Simulation summary

DFT-HSE06 gives a sheet of GeSb2STe3 (-1.6% uniaxial strain along a shortest lattice vector) a calculated Eg^dir of 0.723 eV. HSE03 gives SiS2-type BeCl2 (+3.6% biaxial strain parallel to (001)) a calculated Eg^dir of 7.956 eV. HSE06@PBE gives LuYIn2O6 in P3m1 (at 9 GPa) a calculated Eg^dir of 3.479 eV. DFT-PBE predicts that TaNbO5 in P2_1/m, #11 ([100]–[010] shear strain: +3.38%) has a calculated Eg^dir of 2.759 eV. When SiO2 (P42/mnm) is measured, the optical gap is 8.75 eV (single crystal, 290 K, optical absorption threshold). PBE+D3(BJ) gives β-quartz SiO2 a calculated Eg^dir of 6.276 eV. DFT-PBE gives LaYSc2O6 in P4/mmm, #123 (with the lattice vectors of LaYAl2O6) a calculated Eg^dir of 2.381 eV. HSE06@PBE gives a sheet of GeSe (-1.6% uniaxial strain in its plane, at right angles to a shortest lattice vector) a calculated Eg^dir of 3.108 eV. DFT-PBE gives LuYO3 in P3m1, #156 a calculated Eg^dir of 4.360 eV. DFT (LDA) predicts that ordered ZnS0.5Se0.5 in P3m1, #156 (+2.25% (0001) biaxial strain, out-of-plane dimension fixed) has a calculated Eg^dir of 1.375 eV. DFT-PBE gives CuAlSi2N4 in I-4, #82 a calculated Eg^dir of 2.665 eV. In the lab, Al2O3 (corundum, R-3c) at ambient pressure shows a band gap of 9.1 eV (300 K, normal-incidence specular reflectance). DFT-PBEsol predicts that Al2O3 in C2/m, #12 (pressurized to 7.5 GPa) has a calculated Eg^dir of 5.180 eV. B3PW91 predicts that Janus SnSSe in P3m1 has a calculated Eg^dir of 2.278 eV. Experimentally, unstrained AlP (F-43m) has a smallest direct gap of 3.62 eV. GW (G0W0 from PBE) gives zinc-blende AlP in F-43m, #216 (-1% biaxial strain parallel to (001)) a calculated Eg^dir of 4.249 eV. Experimentally, AlN (F-43m) has a smallest direct gap of 5.93 eV (film, spectroscopic ellipsometry). GW (G0W0 from PBE) gives AlN in Fm-3m a calculated Eg^dir of 7.135 eV. DFT (LDA) gives Sr2SnZrS2O4 in I4/m, #87 a calculated Eg^dir of 3.062 eV. HSE06@PBE predicts that a freestanding sheet of MoS2 (isotropic in-plane strain of -2.4%) has a calculated Eg^dir of 2.528 eV. GW (G0W0 from PBEsol) predicts that B6N5P in R3, #146 (-1.2% biaxial strain parallel to (0001)) has a calculated Eg^dir of 5.060 eV. In the lab, HfO2 (phase not stated) at ambient pressure shows a smallest direct gap of 5.9 eV. DFT-r2SCAN gives cubic HfO2 in Fm-3m (at 3 GPa) a calculated Eg^dir of 4.390 eV. DFT-PBE predicts that InGa2N3 in R3 (-1.2% biaxial strain in the (0001) plane) has a calculated Eg^dir of 0.710 eV. DFT-PBE predicts that YPdInO4 in I4mm (remark: doubtful: the gap is so narrow that the bands may be crossed or inverted) has a calculated Eg^dir of 0.740 eV. DFT-r2SCAN predicts that a freestanding sheet of ordered Hf0.75Zr0.25Se2 (isotropic in-plane strain of +1.5%) has a calculated Eg^dir of 1.137 eV. Measurements on unstrained MgSiO3 (enstatite, Pbca) find a band gap of 8.8 eV (300 K, normal-incidence specular reflectance). DFT-HSE06 gives MgSiO3 ilmenite (-1% biaxial strain parallel to (0001)) a calculated Eg^dir of 7.934 eV. DFT-PBEsol predicts that ordered Hg0.5Zn0.5Se0.5Te0.5 in R3m, #160 (remark: doubtful: the gap is so narrow that the bands may be crossed or inverted) has a calculated Eg^dir of 0.041 eV. HSE06@PBE gives KLiTaNbO6 in R3 a calculated Eg^dir of 4.587 eV.